DFT results

PBEsol gives SnGe₃Si₆ [No. 119] a single-crystal elastic constant C33 of 131.7 GPa, a single-crystal elastic constant C44 of 62.88 GPa, a ν (Hill average) of 0.227, an empirically estimated Vickers hardness of 7.942 GPa, a longitudinal wave velocity of the polycrystalline aggregate of 6.256 km s⁻¹ and an aggregate shear-wave velocity VS of 3.717 km s⁻¹. PBEsol gives Ti₆ZrMoC₄ [No. 160] a single-crystal elastic constant C33 of 308.6 GPa, a single-crystal elastic constant C44 of 50.65 GPa, a ν (Hill average) of 0.334, a longitudinal wave velocity of the polycrystalline aggregate of 6.430 km s⁻¹, an aggregate shear-wave velocity VS of 3.212 km s⁻¹ and a Debye temperature (elastic) of 453.5 K. PBEsol gives Zr4PdAu [I422] a single-crystal elastic constant C33 of 219.1 GPa, a single-crystal elastic constant C44 of 35.13 GPa, a ν (Hill average) of 0.400, a longitudinal wave velocity of the polycrystalline aggregate of 4.346 km s⁻¹, an aggregate shear-wave velocity VS of 1.773 km s⁻¹ and a Debye temperature (elastic) of 220.1 K. r2SCAN predicts that HfZrN₂O [No. 107] has a single-crystal elastic constant C33 of 282.4 GPa, a single-crystal elastic constant C44 of 20.09 GPa, a ν (Hill average) of 0.380, a longitudinal wave velocity of the polycrystalline aggregate of 6.110 km s⁻¹, an aggregate shear-wave velocity VS of 2.687 km s⁻¹ and a Debye temperature (elastic) of 348.0 K. PBEsol gives Mg3Y3IrSi2 [P-62m] a single-crystal elastic constant C33 of 138.0 GPa, a single-crystal elastic constant C44 of 72.84 GPa, a ν (Hill average) of 0.229, a longitudinal wave velocity of the polycrystalline aggregate of 5.431 km s⁻¹, an aggregate shear-wave velocity VS of 3.219 km s⁻¹ and a Debye temperature (elastic) of 386.8 K. PBEsol predicts that Sc₄AuAg₃ [No. 123] has a single-crystal elastic constant C33 of 129.6 GPa, a single-crystal elastic constant C44 of 50.44 GPa, a ν (Hill average) of 0.330, a longitudinal wave velocity of the polycrystalline aggregate of 4.425 km s⁻¹, an aggregate shear-wave velocity VS of 2.230 km s⁻¹ and a Debye temperature (elastic) of 277.9 K. PBEsol gives Ti3Zn2Si [P4/mmm] a single-crystal elastic constant C33 of 175.3 GPa, a single-crystal elastic constant C44 of 105.3 GPa, a ν (Hill average) of 0.331, a longitudinal wave velocity of the polycrystalline aggregate of 5.800 km s⁻¹, an aggregate shear-wave velocity VS of 2.919 km s⁻¹ and a Debye temperature (elastic) of 399.5 K. r2SCAN predicts that hcp Ir has a single-crystal elastic constant C33 of 641.7 GPa, a single-crystal elastic constant C44 of 100.7 GPa, a ν (Hill average) of 0.320, a longitudinal wave velocity of the polycrystalline aggregate of 5.110 km s⁻¹, an aggregate shear-wave velocity VS of 2.629 km s⁻¹ and a Debye temperature (elastic) of 360.6 K. Experiment gives Ir (Fm-3m) a Debye temperature of 420 K (calorimetric, fit of specific heat). Experiment gives Ir (cubic, Fm-3m) a longitudinal speed of sound of 5.416 km/s (0 K). Experiment gives Ir (fcc, Fm-3m) a Poisson's ratio of 0.26 (293 K) and a transverse speed of sound of 3050 m/s, or 3.05 km/s. PBEsol gives Ti₃Mo₃Ge₂Si [No. 189] a single-crystal elastic constant C33 of 272.2 GPa, a single-crystal elastic constant C44 of 85.09 GPa, a ν (Hill average) of 0.313, a longitudinal wave velocity of the polycrystalline aggregate of 6.328 km s⁻¹, an aggregate shear-wave velocity VS of 3.302 km s⁻¹ and a Debye temperature (elastic) of 444.8 K. vdW-DF3-opt1 gives CaMg₂PAs [No. 156] a single-crystal elastic constant C33 of 95.91 GPa, a single-crystal elastic constant C44 of 46.03 GPa, a ν (Hill average) of 0.209, a longitudinal wave velocity of the polycrystalline aggregate of 6.191 km s⁻¹, an aggregate shear-wave velocity VS of 3.755 km s⁻¹ and a Debye temperature (elastic) of 440.8 K. PBEsol predicts that CsRbCdZrO4 [I-4] has a single-crystal elastic constant C33 of 38.32 GPa, a single-crystal elastic constant C44 of 15.12 GPa, a maximum zone-centre vibrational frequency of the computational cell of 729.9 cm^-1, a ν (Hill average) of 0.391, a longitudinal wave velocity of the polycrystalline aggregate of 3.392 km s⁻¹ and an aggregate shear-wave velocity VS of 1.438 km s⁻¹. PBEsol predicts that Ti4IrAu [P4/mmm] has a single-crystal elastic constant C33 of 187.0 GPa, a single-crystal elastic constant C44 of 107.2 GPa, a ν (Hill average) of 0.309, a longitudinal wave velocity of the polycrystalline aggregate of 5.107 km s⁻¹, an aggregate shear-wave velocity VS of 2.683 km s⁻¹ and a Debye temperature (elastic) of 356.2 K. rVV10 predicts that Ge₂In₂S₅ [No. 164] has a single-crystal elastic constant C33 of 40.99 GPa, a single-crystal elastic constant C44 of 13.39 GPa and a ν (Hill average) of 0.299. PBEsol predicts that LaZrCo₂ [No. 123] has a single-crystal elastic constant C33 of 190.2 GPa, a single-crystal elastic constant C44 of 4.24 GPa and a ν (Hill average) of 0.425. HSE06 gives RhIr₂Mg₃ [No. 123] a single-crystal elastic constant C33 of 231.1 GPa, a single-crystal elastic constant C44 of 97.00 GPa, a ν (Hill average) of 0.265, a longitudinal wave velocity of the polycrystalline aggregate of 4.936 km s⁻¹, an aggregate shear-wave velocity VS of 2.790 km s⁻¹ and a Debye temperature (elastic) of 377.3 K. r2SCAN predicts that Al2TaC3 [P-3m1] has a single-crystal elastic constant C33 of 412.0 GPa, a single-crystal elastic constant C44 of 86.43 GPa, a ν (Hill average) of 0.282, a longitudinal wave velocity of the polycrystalline aggregate of 7.306 km s⁻¹, an aggregate shear-wave velocity VS of 4.025 km s⁻¹ and a Debye temperature (elastic) of 614.5 K. PBEsol predicts that SrLiBi [I41md] has a single-crystal elastic constant C33 of 68.56 GPa, a single-crystal elastic constant C44 of 14.45 GPa, a ν (Hill average) of 0.246, a longitudinal wave velocity of the polycrystalline aggregate of 3.110 km s⁻¹, an aggregate shear-wave velocity VS of 1.804 km s⁻¹ and a Debye temperature (elastic) of 192.8 K. PBEsol gives TiAl₂Si₂ [No. 164] a single-crystal elastic constant C33 of 162.8 GPa, a single-crystal elastic constant C44 of 61.96 GPa, an orientationally averaged unscreened plasma frequency of 2.051 eV, an in-plane Drude plasma frequency of 2.326 eV, a c-axis Drude plasma frequency of 1.343 eV and a directionally averaged resistivity–mean free path product of 47.05 10⁻¹⁶ Ω m². HSE06 predicts that WRu₃Ge₄ [No. 146] has a single-crystal elastic constant C33 of 400.6 GPa, a single-crystal elastic constant C44 of 67.42 GPa, a ν (Hill average) of 0.312, a longitudinal wave velocity of the polycrystalline aggregate of 5.365 km s⁻¹, an aggregate shear-wave velocity VS of 2.807 km s⁻¹ and a Debye temperature (elastic) of 384.3 K. LDA predicts that Pb₄CGe₃ [No. 156] has a single-crystal elastic constant C33 of 85.08 GPa, a single-crystal elastic constant C44 of 9.19 GPa, a ν (Hill average) of 0.358, a longitudinal wave velocity of the polycrystalline aggregate of 2.745 km s⁻¹, an aggregate shear-wave velocity VS of 1.289 km s⁻¹ and a Debye temperature (elastic) of 147.4 K. HSE06 gives BaInAlGe₂ [No. 156] a single-crystal elastic constant C33 of 91.37 GPa, a single-crystal elastic constant C44 of 22.28 GPa, a ν (Hill average) of 0.249, a longitudinal wave velocity of the polycrystalline aggregate of 4.167 km s⁻¹, an aggregate shear-wave velocity VS of 2.409 km s⁻¹ and a Debye temperature (elastic) of 266.1 K. PBEsol predicts that CaPdGa₂Ge [No. 107] has a single-crystal elastic constant C33 of 142.3 GPa, a single-crystal elastic constant C44 of 29.26 GPa, a ν (Hill average) of 0.333, a longitudinal wave velocity of the polycrystalline aggregate of 4.349 km s⁻¹, an aggregate shear-wave velocity VS of 2.178 km s⁻¹ and a Debye temperature (elastic) of 273.4 K. PBEsol predicts that Na₂YAgI₆ [No. 146] has a single-crystal elastic constant C33 of 10.76 GPa, a single-crystal elastic constant C44 of 3.59 GPa, a ν (Hill average) of 0.335, a longitudinal wave velocity of the polycrystalline aggregate of 1.947 km s⁻¹, an aggregate shear-wave velocity VS of 0.971 km s⁻¹ and a Debye temperature (elastic) of 96.73 K. r2SCAN gives Ni2AuIn [P4/mmm] a single-crystal elastic constant C33 of 201.7 GPa, a single-crystal elastic constant C44 of 93.72 GPa, a ν (Hill average) of 0.327, a longitudinal wave velocity of the polycrystalline aggregate of 4.500 km s⁻¹, an aggregate shear-wave velocity VS of 2.283 km s⁻¹ and a Debye temperature (elastic) of 313.1 K. PBEsol gives Ca2AgGa [P4/mmm] a single-crystal elastic constant C33 of 64.82 GPa, a single-crystal elastic constant C44 of 33.54 GPa, an orientationally averaged unscreened plasma frequency of 5.804 eV, an in-plane Drude plasma frequency of 5.908 eV, a c-axis Drude plasma frequency of 5.590 eV and a directionally averaged resistivity–mean free path product of 10.68 10⁻¹⁶ Ω m². optB88-vdW gives HgPbCl₆ [No. 148] a single-crystal elastic constant C33 of 44.41 GPa, a single-crystal elastic constant C44 of 9.91 GPa, a ν (Hill average) of 0.352, a longitudinal wave velocity of the polycrystalline aggregate of 2.929 km s⁻¹, an aggregate shear-wave velocity VS of 1.399 km s⁻¹ and a Debye temperature (elastic) of 156.7 K. HISS predicts that CsClF6 [R-3m] has a single-crystal elastic constant C33 of 16.12 GPa, a single-crystal elastic constant C44 of 4.55 GPa, a ν (Hill average) of 0.308, a longitudinal wave velocity of the polycrystalline aggregate of 2.177 km s⁻¹, an aggregate shear-wave velocity VS of 1.146 km s⁻¹ and a Debye temperature (elastic) of 143.2 K. HSE06 predicts that LaRuIrB₂ [No. 119] has a single-crystal elastic constant C33 of 190.4 GPa, a single-crystal elastic constant C44 of 38.51 GPa, a ν (Hill average) of 0.249, a longitudinal wave velocity of the polycrystalline aggregate of 5.012 km s⁻¹, an aggregate shear-wave velocity VS of 2.899 km s⁻¹ and a Debye temperature (elastic) of 382.8 K. PBEsol predicts that Ru2CoAl3 [P4/mmm] has a single-crystal elastic constant C33 of 340.2 GPa, a single-crystal elastic constant C44 of 131.7 GPa, a ν (Hill average) of 0.269, a longitudinal wave velocity of the polycrystalline aggregate of 6.928 km s⁻¹, an aggregate shear-wave velocity VS of 3.896 km s⁻¹ and a Debye temperature (elastic) of 554.5 K. PBEsol predicts that BaLaO₂Cl [No. 99] has a single-crystal elastic constant C33 of 43.15 GPa, a single-crystal elastic constant C44 of 4.60 GPa and a ν (Hill average) of 0.358. PBEsol gives Sc₂MoGa₃ [No. 166] a single-crystal elastic constant C33 of 244.3 GPa, a single-crystal elastic constant C44 of 80.41 GPa, a maximum zone-centre vibrational frequency of the computational cell of 327.3 cm^-1, a ν (Hill average) of 0.260, a longitudinal wave velocity of the polycrystalline aggregate of 5.689 km s⁻¹ and an aggregate shear-wave velocity VS of 3.238 km s⁻¹. PBEsol gives HfTiNS [P-3m1] a single-crystal elastic constant C33 of 335.6 GPa, a single-crystal elastic constant C44 of 147.4 GPa, a ν (Hill average) of 0.253, a longitudinal wave velocity of the polycrystalline aggregate of 6.297 km s⁻¹, an aggregate shear-wave velocity VS of 3.622 km s⁻¹ and a Debye temperature (elastic) of 510.0 K.